## hexagonal Ga3PAs2 (P63mc), (10-10) surface plane, 10.2 Å film
HSE06@PBE results
ionization potential: 5.28 eV

## tetragonal RuPb2 (P42/mnm), (100) surface plane, 13.5 Å film
r2SCAN+SOC results
remark: doubtful
density of states within about 0.2 eV of the Fermi level: 0.395 states/eV per atom

## FeCo2, (0001)-oriented film, about 12 Å thick ({111} on the underlying cubic axes)
PBEsol results
lattice constant a: 2.466 Å
mean distance to the nearest neighbour: 2.453 Å
height between the outermost atoms: 10.06 Å

## Bi3SbTe6, arsenic substituting for tellurium (As_Te) (site 3 of 6) in a sheet, 1 in 12
PBE results
work function: 5.15 eV

## zinc-blende HgTe
BLYP results
volume: 40.2 Å³ per atom
observed: volume 33.85 Å³/atom (diffraction)

## defect stannite ZnIn2Se4 (I-42m), (101) surface plane, 10.5 Å film
PBE+D3(BJ) results
ionization potential: 5.74 eV

## YAlN2 (R-3m), (11-20) surface, 4.8 Å film
HSE06 results
calculated band gap: 1.22 eV

## rhombohedral TaNbC2 (R-3m)
SCAN results
density of states within about 0.4 eV of the Fermi level: 0.329 states/eV per atom

## perovskite KMgF3 (Pm-3m), copper substituting for magnesium (Cu_Mg), 12.5% Cu
LAK results
net spin moment of the cell: 1 μB
largest spin moment on one atom: 0.811 μB

## monoclinic In2SeS (Pm), nanosheet, 1 layer
PBE+D3 results
remark: doubtful
hole mass (harmonic mean over directions): 4.159 m_e

## Zn2SeTe (R3m), neutral Se vacancy, 28-atom cell, from the pure elements
optB88-vdW results
remark: doubtful: it includes the strain energy of another functional's geometry
formation energy: 3.01 eV

## YInScAlN4 (Cm), (010) surface, 7.0 Å film
PBE results
electron affinity: 2.76 eV